First-principles data

rhombohedral Ba₂ThP₂N₆ in R3̄m
functional: DFT-r2SCAN
cell volume per atom: 17 Å^3/atom

tetragonal CsKCl₂F₂ in I4mm
functional: DFT-r2SCAN
cell volume per atom: 26 Å^3/atom

monoclinic Mn(NH₃)₂Cl₂ in C2/m
functional: r2SCAN+U+rVV10
cell volume per atom: 11 Å^3/atom

LaNb(PO4)2(SO4) in Cc
functional: DFT-r2SCAN
cell volume per atom: 16 Å^3/atom

monoclinic TaNb₆Rh₂ in C2/m
functional: DFT-r2SCAN
cell volume per atom: 17 Å^3/atom

cubic MnAuZn₂ in F4̄3m
functional: DFT-r2SCAN
cell volume per atom: 15 Å^3/atom

orthorhombic SrSbSe₃ in P2₁2₁2₁
functional: r2SCAN+rVV10
cell volume per atom: 27 Å^3/atom

hexagonal La₃WO₆Cl₃ in P6₃/m
functional: DFT-r2SCAN
cell volume per atom: 16 Å^3/atom
experiment: volume = 15.98 Å³/atom (293 K, diffraction)